Computed values

Crystal & Symmetry & Case & Theory & V/N [Å³/atom] & experimental value \\
\hline
PbH$_3$BrClF & Pnma, orthorhombic & at 1 gigapascals & r²SCAN+D3(BJ) & 18.5 & - \\
rammelsbergite (NiAs$_2$) & - & (001) in-plane biaxial strain of +2.25% & DFT (PBEsol) & 16.4 & unstrained NiAs2 (Pnnm): volume 16.29 Å³/atom (diffraction) \\